Computed values

| crystal | symmetry | method | density of states within about 0.4 eV of the Fermi level [states/eV per atom] | largest spin moment on one atom [μB] | expt. |
|---|---|---|---|---|---|
| MnAuSb | P4/nmm | DFT-PBE | 0.536 | 2.995 | MnAuSb (F-43m): ordered moment = 4.2 μB (for Mn) |